Crystal	Space group	System	Functional	Remark	Result	measured
ordered BiSe$_{1.75}$S$_{0.25}$	Cm	-0.8% uniaxial strain along [010]	rev-vdW-DF2	-	hole mass (harmonic mean over directions) 0.234 m_e; energy relative to the unstrained cell 0.329 meV/atom; uniaxial stress, positive in tension -0.448 GPa	-
MgTaBi	P4/nmm	-	r²SCAN	-	volume 22.4 Å³/atom	-
niobium titanium tin selenide (NbTiSn$_2$Se$_8$)	C2/m	-	PBEsol	-	volume 24.7 Å³/atom	-
cubic NiP2	Pa-3	-	SCAN	-	formation energy -0.43 eV/atom	NiP2 (C2/c): formation enthalpy -129 kJ/mol, or -0.4457 eV/atom (powder, thermochemical tables)
yttrium nickel phosphide (YNi$_2$P$_2$)	P4/nmm	on the lattice of YIr2P2	rMS-RPBEl	-	density of states within about 0.2 eV of the Fermi level 0.400 states/eV per atom	-
Ti5Zn3	Cmmm	-	PBEsol	-	lowest optical phonon at the zone centre (negative if imaginary) 84.23 cm⁻¹	-
palladium silicide (Pd$_5$Si)	P$\bar{6}$2m	-	PBEsol	-	density 11.01 g/cm³; mean distance to the nearest neighbour 2.682 Å; lattice constant a 4.695 Å; lattice constant c 4.428 Å; mean distance from the Pd site to its 12 nearest neighbours 2.713 Å	Pd5Si (monoclinic, P21): density 10.76 g/cm³ (calculated from X-ray cell)
AgLaSe2	R-3m	-	r²SCAN	-	density 6.438 g/cm³; mean distance to the nearest neighbour 2.964 Å; lattice constant a 4.394 Å; lattice constant c 18.73 Å; mean distance from the La site to its 6 nearest neighbours 3.008 Å	-
CaAuCd3	I4mm	-	MACE-MPA-0 (machine-learned potential)	-	formation energy -0.36 eV/atom	-
ordered K$_2$PtTe$_{1.5}$Se$_{0.5}$	Cm	+1.6% biaxial strain in the (100) plane, other dimensions held	MACE-MPA-0 (machine-learned potential)	-	energy relative to the unstrained cell 3.575 meV/atom; mean in-plane stress, positive in tension 1.075 GPa	-
HFeOSe	Pm	-	PBEsol	-	net magnetic moment 0.02 μB/atom	-
ordered CsAl$_{0.5}$Ga$_{0.5}$S$_2$	C2	-	PBEsol	-	bulk modulus 14 GPa	-
nickel copper selenide (Ni$_4$CuSe$_8$)	F$\bar{4}$3m	-	HLE17	-	density of states within about 0.4 eV of the Fermi level 0.627 states/eV per atom	-
lead titanium tin oxide (Pb$_2$TiSnO$_6$)	Pmm2	-	LAK	doubtful: it includes the strain energy of another functional's geometry	formation energy -2.16 eV/atom	-
ordered W$_{0.25}$Mo$_{0.75}$S$_{1.75}$Te$_{0.25}$	Pm	-	rev-vdW-DF2	-	formation energy -0.90 eV/atom	-
PtNiCu2Al6	P3m1	-	GAM	-	formation energy -0.15 eV/atom	-
intermetallic Mn$_2$PdAl$_3$	P4/mmm	spins ferromagnetic	PBEsol	-	net magnetic moment 0.69 μB/atom	-
strontium titanium niobium oxide (Sr$_2$TiNbO$_6$)	Fm$\bar{3}$m	-	PBEsol	-	Poisson's ratio (Hill average) 0.263; longitudinal speed of sound in a polycrystal 7.660 km/s; transverse speed of sound in a polycrystal 4.343 km/s; elastic Debye temperature 621.1 K	-
intermetallic Fe$_4$Mn$_3$Ni	Pmmm	-	PET-OMat-S (machine-learned potential)	-	volume 11.2 Å³/atom	-
intermetallic Ti$_2$FeGa	F$\bar{4}$3m	on the lattice of Mn2FeGa	BLYP	-	density of states within about 0.2 eV of the Fermi level 1.310 states/eV per atom; mean Fermi velocity 1.894 10⁵ m/s; largest spin moment on one atom 0.000 μB	-
titanium thallium indium nitride (Ti$_6$TlInN$_2$)	P4/mmm	-	vdW-DF2	doubtful: the average over energy may be far from the value at the Fermi level itself, and can even change the other way	density of states within about 0.2 eV of the Fermi level 1.149 states/eV per atom	-
intermetallic NiAu$_2$	C2/m	at 4 GPa	HSE06	-	net magnetic moment 0.31 μB/atom	-
intermetallic Ti$_4$WCu$_3$	P4/mmm	-3% biaxial strain in the (100) plane	CHGNet 0.3.0 (machine-learned potential)	-	energy relative to the unstrained cell 4.761 meV/atom; mean in-plane stress, positive in tension -1.651 GPa	-
B$_3$AlN$_3$As	Pmm2	-	HSE06	-	density of states within about 0.2 eV of the Fermi level 0.067 states/eV per atom	-